DFT results

Pb3ZnSSe3 (No. 38), P = 0.5 GPa by GGA-PBEsol => atomic volume 26.4 Å³ per atom
S (No. 63), P = 6 GPa by PET-MAD-S 1.6+D3(BJ) (machine-learned potential) => atomic volume 19.5 Å³ per atom [experiment: S (Fddd) at ambient pressure: volume 25.32 Å³/atom (diffraction)]
Fe3Ni5 (No. 166), -0.8% equibiaxial strain in (0001) by r²SCAN => atomic volume 10.9 Å³ per atom
In5N2P2Sb (No. 160), P = 4 GPa by SevenNet-l3i5+D3(BJ) (machine-learned potential) => atomic volume 21.3 Å³ per atom
BaAg2Si (No. 160) by GGA-PBEsol => atomic volume 24.9 Å³ per atom
CeNiAl2 (No. 63) by SevenNet-l3i5 (machine-learned potential) => atomic volume 18.6 Å³ per atom
Pb2Cr3As2O2 (No. 119), -1% equibiaxial strain in (001) by r²SCAN (remark: doubtful: it relaxed to a cell whose proportions differ from the given one's by over 8%) => atomic volume 17.2 Å³ per atom
Chevrel-phase Mo3S4, P = 6 GPa by non-SCC DFTB+LJ (tight binding) => atomic volume 19.9 Å³ per atom [experiment: Mo3S4 (R-3) at ambient pressure: volume 18.99 Å³/atom (diffraction)]
ordered Ga0.875Al0.125N (No. 8), P = 6 GPa by CHGNet 0.3.0 (machine-learned potential) => atomic volume 11.2 Å³ per atom
V2Cr3Ru (No. 166) by r²SCAN => atomic volume 12.9 Å³ per atom
Co5Ni3Fe2 (No. 38) by GGA-PBEsol => atomic volume 10.5 Å³ per atom
CeSF (No. 129) by vdW-DF2 => atomic volume 19.8 Å³ per atom [experiment: volume 18.58 Å³/atom (diffraction)]
C28H14O6 (No. 14), P = 2 GPa by rVV10 (remark: doubtful: the cell isn't fully relaxed) => atomic volume 8.9 Å³ per atom [experiment: C28H14O6 (P21/c) at ambient pressure: volume 10.24 Å³/atom (diffraction)]
Pd5Sn2 (P4/mmm) by optB86b-vdW => atomic volume 17.3 Å³ per atom
SO2 (No. 41) by r²SCAN+D3(BJ) => atomic volume 16.9 Å³ per atom [experiment: volume 18.45 Å³/atom (143 K, diffraction)]
SrCaN4 (C2) by HISS+SOC => atomic volume 14.6 Å³ per atom
ordered Sc0.6Ga0.4N (No. 119), -1.2% equibiaxial strain in (001) by r²SCAN => atomic volume 13.1 Å³ per atom
CaCuBi (No. 216) by r²SCAN => atomic volume 24.5 Å³ per atom
Al4CO4 (No. 36), uniaxial [100] strain of +1% by r²SCAN => atomic volume 12.4 Å³ per atom [experiment: unstrained Al4CO4 (Cmc21): volume 12.46 Å³/atom (diffraction)]
Hf6MoCu (No. 47) by HISS => atomic volume 20.4 Å³ per atom
TiGe (P213) by PET-OMat-S (machine-learned potential) => atomic volume 16.5 Å³ per atom
LuF3 (No. 194) by GGA-PBEsol => atomic volume 11.0 Å³ per atom
MoReS2Te2 (No. 44), +1.6% equibiaxial strain in (001) by GGA-PBEsol => atomic volume 21.5 Å³ per atom
CaCu2As2 (No. 129) by vdW-DF3-opt2 => atomic volume 17.6 Å³ per atom